Calculated properties

Cd4Hg2STe5 (P3m1, no. 156) (ε_[0001] = -1%, uniaxial) was studied in DFT-PBE, where its lattice parameter along the a axis equals 4.630 Å, its c equals 22.36 Å, its ρ equals 6.082 g/cm³, its average nearest-neighbor distance equals 2.789 Å, its minimum first-shell coordination distance d_min of Cd equals 2.558 Å and its d_max from Cd to its first coordination shell equals 2.849 Å.
Within HSE06@PBE, high quartz (SiO2) is found to have a calculated direct gap E_g,dir of 7.540 eV. As measured, SiO2 (P42/mnm) has an optical gap of 8.75 eV (single crystal, 290 K, optical absorption threshold).
Sr2TiSnO6 (P4/mmm, no. 123) was studied in MACE-MPA-0 (machine-learned potential) (remark: without LO-TO splitting), where its highest-frequency Γ mode without LO–TO splitting equals 747 cm^-1.
Within AM05, CuAl5S8 (F-43m) is found to have a calculated E_g of 1.4 eV.
Within optB88-vdW, Ge3Si3N8 (R3, no. 146) is found to have an average electron effective mass of 0.42 mₑ.
Within DFT-r2SCAN, HfZr3N4 (C2/m, no. 12) (ε_[010] = +0.8%, uniaxial) is found to have a cell volume per atom of 12 Å³ per atom.
hexagonal Ag2O was studied in PW91, where its electronic DOS in a window of about ±0.2 eV centered on the Fermi energy equals 0.610 states/eV per atom and its Fermi-surface average of v_F equals 3.982 10⁵ m/s.
Na5Cl3I2 (C2/m, no. 12) (-0.5% (001) biaxial strain) was studied in DFT-PBE, where its ΔE vs. the undeformed cell equals 0.283 meV atom⁻¹ and its average in-plane stress (tensile positive) equals -0.183 GPa.